HgTe (P3221)
functional: HSE06
calculated direct gap Eg,dir: 1.039 eV
experiment: HgTe (F-43m): band gap 0.0 eV (300 K)

CdInGaSe2Te2 (No. 5)
functional: HISS
calculated direct gap Eg,dir: 2.072 eV

CsRb2Ir3S6 (No. 8), biaxial ε∥ = -2%, (001) plane
functional: HSE06
calculated direct gap Eg,dir: 2.450 eV
strain-induced change in total energy: 11.09 meV atom⁻¹
mean in-plane stress σ∥ (positive = tensile): -4.202 GPa

scheelite-type YVO4
functional: PBE0
calculated direct gap Eg,dir: 5.151 eV
experiment: YVO4 (zircon, I41/amd): band gap 3.8 eV (single crystal, optical absorption and reflectance)

YZnPO (No. 166), +6.75% [1-100]/[11-20] shear strain
functional: HISS
calculated direct gap Eg,dir: 2.124 eV
strain-induced change in total energy: 15.51 meV atom⁻¹
shear stress: 4.484 GPa

LuGaSe2 (No. 6)
functional: HISS
calculated direct gap Eg,dir: 0.920 eV

ZnTaVO6 (P1)
functional: HSE12
calculated direct gap Eg,dir: 4.647 eV

InGa3Te2Se2 (No. 160), biaxial ε∥ = -0.5%, (0001) plane
functional: HSE06+D3(BJ)
calculated direct gap Eg,dir: 0.927 eV
strain-induced change in total energy: 0.433 meV atom⁻¹
mean in-plane stress σ∥ (positive = tensile): -0.519 GPa